[DFT (PBEsol)] Mn4Rh4Ir3RuSi4 (P-43m): formation energy = -0.49 eV per atom
[vdW-DF] Heusler Co2FeSi: formation energy = -0.25 eV per atom; vs expt.: formation enthalpy -154 kJ/mol (powder, 298 K, high-temperature direct synthesis calorimetry)
[PET-MAD-S 1.6 (machine-learned potential)] tetragonal AgPd2Zn (P4/mmm), P4/mmm starting geometry: formation energy = -0.38 eV per atom
[PBEsol+D3(BJ)] orthorhombic Au6CdAs (Pmm2) (remark: doubtful: it includes the strain energy of another functional's geometry): formation energy = -0.02 eV per atom
[HSE06 hybrid DFT] trigonal Mg3HfIr8 (P3m1) (remark: doubtful: it includes the strain energy of another functional's geometry): formation energy = -0.47 eV per atom
[DFT (PBEsol)] monoclinic Mg2MnWO6 (P21/c), in the ferromagnetic phase: formation energy = -2.28 eV per atom
[MS2] Cs2LiRhF6 (Fm-3m): formation energy = -2.35 eV per atom
[DFT (PBEsol)] rhombohedral V3Al2C2N3 (R3m): formation energy = -0.89 eV per atom
[HSE06 hybrid DFT] monoclinic SiSe2 (C2/c): formation energy = -0.26 eV per atom; vs expt.: SiSe2 (Ibam): formation enthalpy -180 kJ/mol (298 K, thermochemical tables)
[r²SCAN+D3(BJ)] cubic CaAs (F-43m) (remark: doubtful: it includes the strain energy of another functional's geometry): formation energy = -0.35 eV per atom
[PET-OMat-S (machine-learned potential)] Ta2Rh3 (I4/mmm): formation energy = -0.48 eV per atom
[r2SCAN meta-GGA] rhombohedral HgZn6Se7 (R3m): formation energy = -0.75 eV per atom